Calculated properties

| Compound | Space group | Case | Functional | Remark | Result | experiment |
|---|---|---|---|---|---|---|
| Fe3Co4 | #166 | - | HSE06 | - | mean density of states in a window of roughly ±0.4 eV centred on E_F 0.247 states/eV per atom; DOS spin polarization near E_F -25.72 %; maximum site-projected spin moment 3.218 Bohr magnetons | - |
| ThIn2PbTe4 | #10 | - | r2SCAN | - | a 7.954 angstrom; b-axis length 4.589 angstrom; length of lattice vector c 8.370 angstrom | - |
| CaLaPt4 | #216 | Pd-on-Pt substitution (Pd(Pt)), 1 out of 16 | OFR2 | doubtful: it includes the strain energy of another functional's geometry | ΔE_sub 0.41 eV | - |
| Cu2ZnGeTe4 | #82 | Co-on-Cu substitution (Co(Cu)) (site 2 of 2), 1 out of 10 | TM | doubtful: the moment doesn't fit the electron count, so bands are partly filled on this k-mesh | calculated highest occupied to lowest unoccupied eigenvalue gap 0.000 eV | - |
| Ca4ZnAl | #123 | neutral vacancy on the Zn sublattice (V(Zn)), 24-atom supercell, elemental reference states | r2SCAN | - | defect formation energy 1.07 eV | - |
| MgCu2SiS4 | Pmn21 | Re substituting for Cu, 1 in 8 | PBEsol | - | net magnetic moment of the simulation cell (spin only) 2 Bohr magnetons | - |
| MnGaGe | #129 | - | PBEsol+SOC | - | mean density of states in a window of roughly ±0.4 eV centred on E_F 0.598 states/eV per atom; maximum site-projected spin moment 1.757 Bohr magnetons; maximum absolute local orbital moment 0.021 Bohr magnetons | ordered moment 1.66 μB (Cu2Sb type, for Mn, M(I) site) |
| SrBiVO5 | #2 | F-on-O substitution (F(O)) (site 3 of 5), 1 out of 20 | r2SCAN | - | ΔE_sub -0.20 eV | - |
| In2Al4PSb5 | #1 | neutral vacancy on the Sb sublattice (V(Sb)) (site 1 of 5), 24-atom supercell, elemental reference states | HSE06 | doubtful: it includes the strain energy of another functional's geometry | defect formation energy 3.45 eV | - |
| CuGaOS | P21/c | (110) surface, 8.9 Å film | optB86b-vdW | - | E_vac − E_CBM 4.30 eV | - |
| Nb5Te | #12 | - | r2SCAN | - | mean density of states in a window of roughly ±0.4 eV centred on E_F 0.710 states/eV per atom | - |
| ZrPtGe | Pnma | - | optB88-vdW | - | mean density of states in a window of roughly ±0.4 eV centred on E_F 0.299 states/eV per atom | - |
| Cu5SbAs2Se8 | P1 | middle pair | PBEsol | doubtful: the reference from which the result counts may be unsound | pair association energy (negative favors association) -0.865 eV | - |
| Nb3N2 | R-3c | - | OFR2 | - | mean density of states in a window of roughly ±0.4 eV centred on E_F 0.454 states/eV per atom | - |
| ScCuIn | P63/mmc | - | SCAN+rVV10 | - | mean density of states in a window of roughly ±0.4 eV centred on E_F 0.637 states/eV per atom | - |
| CuHfNS | #166 | As-on-S substitution (As(S)), 1 out of 8 | r2SCAN | - | ΔE_sub 1.81 eV | - |
| CaPd2GeSi | #107 | - | r2SCAN | - | a 4.232 angstrom; length of lattice vector c 10.04 angstrom; calculated density 6.528 g/cm³; average distance from each atom to its closest neighbor 2.589 angstrom; shortest interatomic distance 2.429 angstrom | - |
| AgAs2 | #14 | Au-on-Ag substitution (Au(Ag)), 1 out of 8 | LDA | doubtful: it includes the strain energy of another functional's geometry | ΔE_sub -0.05 eV | - |
| SrCaSi | F-43m | (110) surface, 5.2 Å film | MS-PBEl | - | E_vac − E_CBM 2.15 eV | - |
| Ti6IrPd | Pm-3 | Co substituting for Ir, 1 in 4 | r2SCAN+rVV10 | - | ΔE_sub 2.20 eV | - |
| ordered Mg0.25Cd0.5Hg0.25Te | #160 | (11-20) slab, 9.2 Å slab | HSE06 | - | E_vac − E_CBM 3.71 eV | - |
| Mg5HfAg4 | #123 | - | PBEsol | without LO-TO splitting | highest Γ-point phonon frequency 246 1/cm | - |
| InBi | #64 | neutral In self-interstitial (In(i)), periodic cell with 32 atoms | HLE17 | - | mean density of states in a window of roughly ±0.4 eV centred on E_F 0.501 states/eV per atom | - |
| Sc2ZrN3 | P-3m1 | Mo substituting for Zr, 1 in 4 | r2SCAN+SOC | - | ΔE_sub 3.22 eV | - |
| TaV5C6 | #12 | - | r2SCAN+D3(BJ) | - | mean density of states in a window of roughly ±0.4 eV centred on E_F 0.520 states/eV per atom | - |
| AuBiTe3 | #36 | - | HSE06 | - | calculated density 7.593 g/cm³; average distance from each atom to its closest neighbor 2.801 angstrom; a 4.577 angstrom; b-axis length 20.10 angstrom; length of lattice vector c 7.498 angstrom; mean separation ⟨d⟩ between gold and its 4 closest neighbors 2.741 angstrom | - |
| CsLaSTe | #160 | neutral vacancy on the Cs sublattice (V(Cs)), 28-atom supercell, elemental reference states | MACE-MPA-0 (machine-learned potential) | - | defect formation energy 2.13 eV | - |
| ordered Cd0.5Zn0.5S0.5Se0.5 | #6 | neutral Zn self-interstitial (Zn(i)), periodic cell with 32 atoms | DD-RSH-CAM | doubtful | calculated largest gap near E_F 0.883 eV | Cd0.5Zn0.5S0.5Se0.5 (wurtzite, P63mc): band gap 2.43 eV (film, 300 K, optical transmission) |
| Ti4Co3Pd | #12 | - | r2SCAN | - | net magnetic moment μ 0.27 μB per atom | - |
| Mg2Pt | #140 | - | r2SCAN+SOC | - | calculated band gap 0.00 eV | - |
| W2Mo13 | P-1 | - | HSE03 | - | mean density of states in a window of roughly ±0.4 eV centred on E_F 0.485 states/eV per atom | - |
| Sn4Se3S2 | #8 | - | revTPSS | - | mean density of states in a window of roughly ±0.4 eV centred on E_F 0.417 states/eV per atom | - |